Computed values

Calculations on a (301) slab of calcium oxalate (Pmna) (CaCO₂-terminated, with CO₂ beneath, from the bulk band edges) with r²SCAN yield an EA of 3.3 eV. With r2SCAN with HSE06 band edges, we obtain for nitrogen at the oxygen position in calcite-type scandium borate (under the most favorable growth conditions for the defect) (remark: further charges may be stable) a midgap formation energy of 2.44 eV. Calculations on titanium at an interstitial site in monoclinic hafnia (P2₁/c) with HSE yield a trap level Et − Ev (0/+1) of 4.89 eV, a trap depth Ec − Et (0/+1) of 0.82 eV, a trap level Et − Ev (-1/0) of 5.07 eV, a trap depth Ec − Et (-1/0) of 0.65 eV, a trap level Et − Ev (-2/-1) of 5.44 eV and a trap depth Ec − Et (-2/-1) of 0.27 eV. With r²SCAN, we obtain for a (100) slab of Rh₃Sc (Pm3̄m) (ScRh-terminated, with 2 Rh beneath) a vacuum work function of 4.3 eV. With r²SCAN, we obtain for a (100) slab of dihafnium silicide (I4/mcm) (Hf-terminated, with Si beneath) an out-of-plane displacement of outer hafnium atoms (positive away from the slab centre) of -0.15 Å. With r2SCAN+rVV10, we obtain for the (210) surface of Ba2As2S5 (Pca21) (ending in half a plane of As2S10 over AsS) a position of filled surface states above the valence band edge of 0.42 eV and an azimuthally averaged tensile surface stress of 0.1 N/m. Calculations on the platinum self-interstitial in Pt₂S₆Sn (C2/m) with r2SCAN+rVV10 with HSE06 band edges yield a ZPL energy for electron capture by the +1 charge state of 0.97 eV, a lattice reorganization energy λ (e⁻ capture, initial q = +1) of 0.25 eV, an emission peak energy for radiative electron capture in charge state +1 of 0.71 eV and a luminescence band width at room temperature for capture of an electron by the defect with charge +1 of 0.27 eV. Calculations on a random solid solution of CuGa₀.₅B₀.₅S₂ (I4̄2d) with r²SCAN yield a ΔHf of -0.5 eV/atom. Calculations on the (010) surface of Ba3In2(PO4)4 (P21/c) (ending in 2 O over O, from the bulk band edges) with HSE yield an ionization energy of 7.6 eV. With HSE, we obtain for the (11-20) surface of wurtzite BP (P63mc) (ending in BP over BP, from the bulk band edges) an EA of 3.6 eV. Calculations on a single silicon impurity atom in FePd₂ (I4/mmm) with r²SCAN (remark: it replaces Fe; with a chemical potential of -0.19 eV for the replaced atom) yield a heat of solution with respect to the pure elemental solute of -1.46 eV. With r²SCAN, we obtain for a (011̄1) slab of yttrium dioxymonocyanamide (P3̄m1) (O-terminated, with N beneath) an out-of-plane displacement of outer oxygen atoms (positive away from the slab centre) of -0.04 Å. With r2SCAN+rVV10, we obtain for a (001) slab of B₂CI₅La₄ (C2/m) (I-terminated, with La beneath) a vacuum work function of 2.4 eV. Calculations on a (101) slab of Ge₂LaMnNi (I4̄m2) (terminated by a half layer of La, with Mn beneath and, on the other side, terminated by a half layer of La, with Ni beneath) with r²SCAN yield an averaged surface energy E_surf of 1.45 J/m^2 and an average isotropic surface stress (positive = tensile) of 0.7 N/m. Calculations on the (001) surface of CuIn3P2S2 (P-4m2) (ending in half a plane of Cu over S) with r²SCAN yield a surface energy of 0.3 J/m^2. With r2SCAN+rVV10 with HSE06 band edges, we obtain for interstitial H in NbS3-I (P-1) (in the growth that favours it most) (remark: further charges may be stable) a defect formation energy at the valence band maximum (q = +1) of 0.92 eV, a defect formation energy at the valence band maximum (q = 0) of 1.55 eV and a defect formation energy at the valence band maximum (q = -1) of 2.01 eV. Calculations on Sn on In's site in Bi3InO6 (R-3) (site 3a at 0 0 0, in the growth that favours it most) with r2SCAN with HSE06 band edges (remark: further charges may be stable) yield a defect formation energy at the valence band maximum (q = +1) of -1.85 eV. Calculations on a random solid solution of Ga₁.₅Y₀.₅O₃ (C2/m) with r²SCAN (remark: The cell didn't keep the structure that is given, since its atoms lie 0.33 Å (rms) from their sites, so its values are those of a distorted form) yield a ⟨Ga–O⟩ bond length of 1.97 Å and a ⟨Y–O⟩ bond length of 2.23 Å. Calculations on the (001) surface of ScCo2CP (Cmcm) (ending in half a plane of ScP over Co) with r²SCAN yield an out-of-plane displacement of outer scandium atoms (positive away from the slab centre) of -0.19 Å and an out-of-plane displacement of outer phosphorus atoms (positive away from the slab centre) of -0.04 Å. With r²SCAN, we obtain for a (100) slab of CoHf₂Mn (P4/mmm) (MnCo-terminated, with 2 Hf beneath) a vacuum work function of 3.9 eV. With r2SCAN+rVV10 with HSE06 band edges, we obtain for phosphorus at the sulfur position in Nb₂S₉ (P1̄) (Wyckoff 2i, x = 0.01, y = 0.58, z = 0.79, growth conditions giving the defect its lowest formation energy) a midgap formation energy of 0.98 eV. Calculations on NiB (Cmcm) with r²SCAN yield a ΔHf of -0.2 eV/atom. Experiment gives NiB (Cmcm) a formation enthalpy of -46 kJ/mol, or -0.2384 eV/atom (quoted from thermochemical reference data). With r2SCAN+rVV10 with HSE06 band edges, we obtain for fluorine at the selenium position in Ag₂GaInSe₄ (I4̄) a trap level Et − Ev (-1/+1) of 0.88 eV and a trap depth Ec − Et (-1/+1) of 0.30 eV. Calculations on a (110) slab of L12 AlPt₃ (terminated by a half layer of Pt, with PtAl beneath) with r²SCAN yield a vacuum work function of 4.8 eV. With r²SCAN, we obtain for a (100) slab of AgAuBa₄O₆ (Cmcm) (O-terminated, with O and 2 Ba beneath) a computed band gap energy at the crystal face of 2.11 eV. With r2SCAN+rVV10, we obtain for a neutral tellurium-site vacancy in AgAlTe₄Zn₂ (I4̄2m) (Te-rich) a formation enthalpy of 2.9 eV. With r2SCAN+rVV10 with HSE06 band edges, we obtain for hydrogen at an interstitial site in CdCs₂Se₈Sn₃ (P2₁2₁2₁) a no. of unpaired electrons for defect charge +1 of 0.00, a no. of unpaired electrons for defect charge 0 of 1 and a no. of unpaired electrons for defect charge -1 of 0.00. Calculations on a (100) slab of N₇Zr₈ (C2/m) (terminated by a half layer of N, with 4 Zr beneath) with r²SCAN yield a surface energy of 2.5 J/m^2. With r²SCAN, we obtain for CInMn₃ (Pm3̄m) a computed electronic band gap of 0.0 eV. With r²SCAN, we obtain for the complex formed by hydrogen at an interstitial site and hydrogen at an interstitial site in 2H-tungsten diselenide a complex binding energy (isolated defects minus complex) for (Hᵢ-Hᵢ)[+2] from Hᵢ[+1] + Hᵢ[+1] of -0.34 eV and a complex binding energy (isolated defects minus complex) for (Hᵢ-Hᵢ)[0] from Hᵢ[0] + Hᵢ[0] of 1.77 eV. With r²SCAN, we obtain for a (112̄0) slab of As₄KN₃O₆ (P6/mmm) (terminated by a half layer of O, with KAs₄O₂N₃ beneath) an out-of-plane displacement of outer oxygen atoms (positive away from the slab centre) of -0.48 Å. Calculations on the (100) surface of L12 TiIr3 (Pm-3m) (ending in TiIr over 2 Ir) with r²SCAN yield a vacuum work function of 5.0 eV.